## monoclinic Tl₂Hg₃S₄ (thallium mercury sulfide) [C2/c]
r2SCAN-L results
atomic volume: 27.5 Å³/atom
experiment: volume 25.07 Å³/atom (293 K, diffraction)

## A15 V3Ga [Pm-3n]
SCAN results
atomic volume: 13.8 Å³/atom

## cubic intermetallic Ni₂MnIn [Fm3̄m]
PET-OMat (a learned potential that was trained on PBE), at its own relaxed structure and not DFT's results
atomic volume: 13.8 Å³/atom
experiment: volume 14.01 Å³/atom (diffraction)

## C15 LuFe₂
HSE06 results
atomic volume: 17.3 Å³/atom

## cubic Ca₃Al₂Si₃O₁₂ [Ia3̄d]
r2SCAN+D4 results
atomic volume: 10.3 Å³/atom
experiment: volume 9.77 Å³/atom (100 K, diffraction)

## AlB2-type LuB₂
AM05 results
atomic volume: 10.9 Å³/atom
experiment: volume 11.26 Å³/atom (diffraction)

## alpha-CeC₂
B3LYP results
atomic volume: 16.9 Å³/atom
experiment: volume 16.21 Å³/atom (diffraction)

## FeB-type MnB [Pnma]
PET-OMATPES (a learned potential that was trained on r2SCAN), at its own relaxed structure and not DFT's results
atomic volume: 8.3 Å³/atom
experiment: volume 8.58 Å³/atom (diffraction)

## hexagonal CaTa₄O₁₁ (calcium tantalum oxide) [P6₃22]
PBE+D3 results
atomic volume: 13.0 Å³/atom
experiment: volume 12.84 Å³/atom (diffraction)

## LaRhO3 [Pnma]
RPBE results
atomic volume: 13.1 Å³/atom
experiment: volume 12.43 Å³/atom (294 K, diffraction)

## Tl2CdSnSe4 [I-42m]
r²SCAN results
atomic volume: 28.9 Å³/atom

## zinc-blende BP [F-43m]
RPBE results
atomic volume: 12.0 Å³/atom
experiment: volume 11.77 Å³/atom (diffraction)

## chalcopyrite AgAlS₂
r²SCAN results
atomic volume: 21.2 Å³/atom
experiment: volume 20.80 Å³/atom (diffraction)

## cubic Li₂Pd₃B (lithium palladium boride) [P4₃32]
LDA results
atomic volume: 12.3 Å³/atom
experiment: volume 12.83 Å³/atom (diffraction)

## Ru2Ge3 [P-4c2]
HSE06 results
atomic volume: 15.0 Å³/atom
experiment: volume 14.76 Å³/atom (diffraction)

## tetragonal Ba₃InS₄Cl [I4/mcm]
PBEsol results
atomic volume: 27.1 Å³/atom
experiment: volume 27.93 Å³/atom (296 K, diffraction)

## monoclinic ZnWO₄
revPBE results
atomic volume: 11.8 Å³/atom
experiment: volume 11.03 Å³/atom (diffraction)

## orthorhombic NaBF₄
optB88-vdW results
atomic volume: 11.8 Å³/atom
experiment: volume 12.11 Å³/atom (diffraction)

## LiSn2As2 [R-3m]
vdW-DF2 results
atomic volume: 27.6 Å³/atom

## NaNO2 [Imm2]
rVV10 results
atomic volume: 13.0 Å³/atom
experiment: volume 13.83 Å³/atom (diffraction)

## orthorhombic Ag₂GeS₃ [Cmc2₁]
rVV10 results
atomic volume: 23.2 Å³/atom
experiment: volume 22.06 Å³/atom (diffraction)

## Yb2CdS4 [Fd-3m]
vdW-DF2 results
atomic volume: 26.9 Å³/atom
experiment: volume 24.24 Å³/atom (diffraction)

## orthorhombic ZrGeTe₄ [Cmc2₁]
revTPSS results
atomic volume: 29.5 Å³/atom
experiment: volume 29.04 Å³/atom (150 K, diffraction)

## cubic FeGe
PBE results
atomic volume: 12.7 Å³/atom
experiment: volume 12.89 Å³/atom (diffraction)